First-principles data

[SevenNet-0 (machine-learned potential)] Co2CuAl3 [Cmmm]: shear modulus (VRH average) = 43.95 GPa, aggregate Young's modulus Y (VRH) = 120.8 GPa, highest Γ-point phonon frequency of the simulation cell = 313.5 1/cm, isotropic Poisson ratio (VRH) = 0.374, isotropic aggregate VP = 6.048 km/s, polycrystalline shear wave velocity = 2.716 km/s
[PET-OMAD-S (machine-learned potential)] Ti2Pd3Pt3 intermetallic [R-3m], 1/1 SL: shear modulus (VRH average) = 108.6 GPa, aggregate Young's modulus Y (VRH) = 278.2 GPa, isotropic Poisson ratio (VRH) = 0.281, isotropic aggregate VP = 5.009 km/s, polycrystalline shear wave velocity = 2.765 km/s, Debye temperature from elastic constants = 375.2 K
[PET-MAD-S 1.6 (machine-learned potential)] Ca2Mg2N6NbTa [P1], 2/2 SL: shear modulus (VRH average) = 58.99 GPa, aggregate Young's modulus Y (VRH) = 153.8 GPa, isotropic Poisson ratio (VRH) = 0.303, isotropic aggregate VP = 6.592 km/s, polycrystalline shear wave velocity = 3.501 km/s, Debye temperature from elastic constants = 483.4 K
[SevenNet-0 (machine-learned potential)] HfPtNi4 intermetallic [F-43m]: shear modulus (VRH average) = 66.61 GPa, aggregate Young's modulus Y (VRH) = 180.7 GPa, single-crystal elastic constant C11 = 284.8 GPa, single-crystal elastic constant C12 = 172.6 GPa, single-crystal elastic constant C44 = 74.68 GPa, isotropic Poisson ratio (VRH) = 0.357
[SevenNet-0 (machine-learned potential)] CdCu2Ni2Y2Zn [Pc], 2/2 SL: shear modulus (VRH average) = 22.57 GPa, aggregate Young's modulus Y (VRH) = 61.59 GPa, isotropic Poisson ratio (VRH) = 0.364, isotropic aggregate VP = 3.899 km/s, polycrystalline shear wave velocity = 1.803 km/s, Debye temperature from elastic constants = 231.0 K
[PET-MAD-S 1.6 (machine-learned potential)] Ta5Ru intermetallic [Cmmm]: shear modulus (VRH average) = 73.53 GPa, aggregate Young's modulus Y (VRH) = 191.8 GPa, highest Γ-point phonon frequency of the simulation cell = 176.4 1/cm, isotropic Poisson ratio (VRH) = 0.304, isotropic aggregate VP = 4.010 km/s, polycrystalline shear wave velocity = 2.128 km/s
[vdW-DF3-opt2] zinc blende mercuric selenide [F-43m]: shear modulus (VRH average) = 11.94 GPa, aggregate Young's modulus Y (VRH) = 33.02 GPa, single-crystal elastic constant C11 = 54.82 GPa, single-crystal elastic constant C12 = 42.89 GPa, single-crystal elastic constant C44 = 18.95 GPa, isotropic Poisson ratio (VRH) = 0.383 [measured: shear modulus = 14.8 GPa (isotropic average of measured elastic constants), C11 = 62.2 GPa (zinc blende, 292 K, ultrasound), C12 = 46.4 GPa (ultrasonic), C44 = 22.7 GPa (zinc blende, 292 K, ultrasound), Poisson's ratio = 0.361 (isotropic average of measured elastic constants)]
[PET-OMAD-S (machine-learned potential)] CNZr6 [P312]: shear modulus (VRH average) = 59.19 GPa, aggregate Young's modulus Y (VRH) = 152.9 GPa, single-crystal elastic constant C11 = 199.7 GPa, single-crystal elastic constant C12 = 88.54 GPa, single-crystal elastic constant C13 = 79.51 GPa, single-crystal elastic constant C33 = 209.0 GPa